First-principles data

We ran GFN1-xTB (tight binding) on CdPt7 (Fm-3m) and found that its incompressibility is 186 GPa. When LaAgCoGe₂ (I-4m2, no. 119) is calculated with PET-OMat-S (machine-learned potential), the incompressibility is 90 GPa. When W₂RuPt (Pmm2, no. 25) is calculated with r2SCAN meta-GGA, the density of states within about 0.2 eV of the Fermi energy is 0.733 states/eV per atom and the average band velocity magnitude at E_F is 4.411 10⁵ m/s. When TaMoN₂ (P-3m1, no. 164) is calculated with DFT (PBEsol), the density of states within about 0.2 eV of the Fermi energy is 0.393 states/eV per atom and the average band velocity magnitude at E_F is 6.190 10⁵ m/s. When ordered Ga₀.₇₅Al₀.₂₅N (Pm, no. 6) (33% unlike-species pairs, Pm ordering) is calculated with r2SCAN meta-GGA (remark: doubtful: it includes the strain energy of another functional's geometry), the configurational energy relative to the ordered Pm structure containing 38% unlike pairs is 0.627 meV/atom. When NaHgP (P6₃mc, no. 186) is calculated with DFT (PBEsol), the ΔH_f is -0.20 eV atom⁻¹. When Fe₂RuPd₂Ni₃ (Pmm2, no. 25) ((010) plane strained biaxially by +1.5%) is calculated with LAK, the density of states within about 0.2 eV of the Fermi energy is 0.493 states/eV per atom, the spin polarisation near the Fermi level is -40.43 % and the largest local spin magnetic moment μ_spin is 3.385 Bohr magnetons. We ran DFT (PBE) on LuTiSeO₆ (P312, no. 149) and found that its density of states within about 0.2 eV of the Fermi energy is 0.503 states/eV per atom. We ran DFT (PBEsol) on TaSiC₂ (P3m1, no. 156) (same cell size and shape as VSiC₂) and found that its mean distance to the closest neighbouring atom is 1.881 Å and its Ta-site bond length averaged over the 4 nearest neighbours is 1.991 Å. We ran PET-OMat-S (machine-learned potential) on ordered In₀.₅Sc₀.₅N (P3m1, no. 156) and found that its volume is 15.3 Å³ per atom. We ran EAM (force field) on CoPd (P3m1, no. 156) (+1.5% uniaxial strain parallel to [1-100]) and found that its volume is 13.2 Å³ per atom. When hexagonal Laves phase YOs₂ is calculated with SevenNet-0 (machine-learned potential), the ΔH_f is -0.32 eV atom⁻¹. Experiment gives YOs2 (P63/mmc) a formation enthalpy of -74.4 kJ/mol, or -0.257 eV/atom (powder, direct synthesis calorimetry at 1473 K). We ran optB88-vdW on WHf₂SiO₈ (P3m1, no. 156) and found that its density of states within about 0.4 eV of the Fermi energy is 0.364 states/eV per atom. When zinc-blende CdS (F-43m) (+3% biaxial strain in the (111) plane) is calculated with DFT (PBE) (remark: doubtful), the mean high-frequency relative permittivity is 6.552 and the isotropically averaged refractive index n(λ → ∞) is 2.560. As measured, unstrained CdS (hawleyite, F-43m) has a refractive index of 2.5 (at 589 nm). As measured, unstrained CdS (zincblende, F-43m) has an electronic permittivity of 5.27. When ZrTeO₅ (Amm2, no. 38) is calculated with DFT (PBEsol), the ΔH_f is -1.89 eV atom⁻¹. We ran DFT (PBEsol) on ordered W₀.₅Mo₀.₅O₃ (I4/mmm, no. 139) ((100) plane strained biaxially by -1.5%) and found that its volume is 13.5 Å³ per atom.